Calculated properties

WNi4 (No. 166), on the lattice of WPd4 by EAM (force field) (remark: without LO-TO splitting) → top optical phonon 139 cm⁻¹
CuPtAg4 (No. 12) by r2SCAN meta-GGA (remark: without LO-TO splitting) → top optical phonon 195 cm⁻¹
stannite Cu2CdGeTe4, at 1 GPa by r2SCAN meta-GGA (remark: without LO-TO splitting) → top optical phonon 228 cm⁻¹
SnTi2O (Cmmm) by HSE06 hybrid DFT (remark: without LO-TO splitting) → top optical phonon 523 cm⁻¹
BaMgSe2O6 (No. 148) by SevenNet-0+D3(BJ) (machine-learned potential) (remark: without LO-TO splitting) → top optical phonon 787 cm⁻¹
karrooite (MgTi2O5) by DFT (PBEsol) (remark: without LO-TO splitting) → top optical phonon 776 cm⁻¹ [observed: highest zone-centre phonon = 784 cm⁻¹ (at room temperature, by Raman spectroscopy, on a powder)]
ScAs3S6 (No. 160), on the lattice of ScAs3Se6 by HSE06+D3(BJ) (remark: without LO-TO splitting) → top optical phonon 362 cm⁻¹
NbAu2 (No. 191), at 8 GPa by optB86b-vdW (remark: without LO-TO splitting) → top optical phonon 188 cm⁻¹
AgInTe2 (R3m) by DFT (PBEsol) (remark: without LO-TO splitting) → top optical phonon 179 cm⁻¹ [observed: AgInTe2 (I-42d): highest zone-centre phonon = 168 cm⁻¹ (far-infrared reflectivity)]
LuRhAu2 (P4/mmm) by BEEF-vdW (remark: without LO-TO splitting) → top optical phonon 148 cm⁻¹
Ca2Sb2O7 (C2/m) by SOGGA (remark: without LO-TO splitting) → top optical phonon 840 cm⁻¹
CdSbSe3 (No. 148) by rVV10 (remark: without LO-TO splitting) → top optical phonon 228 cm⁻¹
MgGa2Se4 (No. 166) by PET-OMAD-S+D3(BJ) (machine-learned potential) (remark: without LO-TO splitting) → top optical phonon 322 cm⁻¹
HfCo2Ga (Fm-3m), -2% uniaxial strain along [111] by DFT (PBEsol) (remark: without LO-TO splitting) → top optical phonon 237 cm⁻¹
BaIrGe (No. 129), -1.5% biaxial strain in the (001) plane by HSE06 hybrid DFT (remark: without LO-TO splitting) → top optical phonon 253 cm⁻¹
Ag2InBO4 (No. 82) by DFT (PBEsol) (remark: without LO-TO splitting) → top optical phonon 838 cm⁻¹
Pd2AgZn (No. 225), at 16 GPa by HSE06 hybrid DFT (remark: without LO-TO splitting) → top optical phonon 233 cm⁻¹
TiRu3 (No. 194) by DFT (PBEsol) (remark: without LO-TO splitting) → top optical phonon 252 cm⁻¹
Zn5Se4Te (R3m) by DFT (PBEsol) (remark: without LO-TO splitting) → top optical phonon 238 cm⁻¹
zircon ScVO4, at 8 GPa by DFT (PBEsol) (remark: without LO-TO splitting) → top optical phonon 966 cm⁻¹ [observed: ScVO4 (I41/amd) at ambient pressure: highest zone-centre phonon = 914.2 cm⁻¹ (powder, Raman)]
Sb2Se2Te (No. 160) by r2SCAN+D3(BJ) (remark: without LO-TO splitting) → top optical phonon 196 cm⁻¹
In6N3PAs2 (No. 157) by r2SCAN meta-GGA (remark: without LO-TO splitting) → top optical phonon 498 cm⁻¹
BaCaTe2 (R-3m) by r2SCAN meta-GGA (remark: without LO-TO splitting) → top optical phonon 183 cm⁻¹
ZrNi6Al (No. 123), at 4 GPa by MACE-MPA-0 (machine-learned potential) (remark: without LO-TO splitting) → top optical phonon 305 cm⁻¹
In3GaAs3Sb (Pmm2) by DFT (PBEsol) (remark: without LO-TO splitting) → top optical phonon 236 cm⁻¹
Y2AgSn (No. 225) by PET-OMAD-S (machine-learned potential) (remark: without LO-TO splitting) → top optical phonon 153 cm⁻¹
CdCu4S4Se (No. 160) by DFT (PBEsol) (remark: without LO-TO splitting) → top optical phonon 321 cm⁻¹
PdSnTe4 (No. 12) by rVV10 (remark: without LO-TO splitting) → top optical phonon 170 cm⁻¹
gamma-TiAl (No. 123), -3% uniaxial strain along [001], other dimensions held by EAM (force field) (remark: without LO-TO splitting) → top optical phonon 454 cm⁻¹
SnGe4S2Te3 (No. 8) by SevenNet-0 (machine-learned potential) (remark: doubtful: it relaxed to a cell whose proportions differ from the given one's by over 8%; without LO-TO splitting) → top optical phonon 246 cm⁻¹
SrLaAg2Ge2 (No. 164) by SevenNet-l3i5 (machine-learned potential) (remark: without LO-TO splitting) → top optical phonon 161 cm⁻¹
marcasite-type FeSe2 (Pnnm) by DFT (PBEsol) (remark: without LO-TO splitting) → top optical phonon 327 cm⁻¹